compound & symmetry & system & theory & remark & highest zone-center phonon [cm⁻¹] & experimental value \\
\hline
rhombohedral Al₄C₃ & - & +1% biaxial strain in the (10-10) plane & PBEsol & without LO-TO splitting & 832 & Al4C3 (R-3m): highest zone-centre phonon = 864 cm⁻¹ (the highest of six Raman-active modes, at room temperature, by Raman spectroscopy, on a powder) \\
TaNbAsP & Pmm2 & -2% biaxial strain in the (001) plane & PBEsol & without LO-TO splitting & 394 & - \\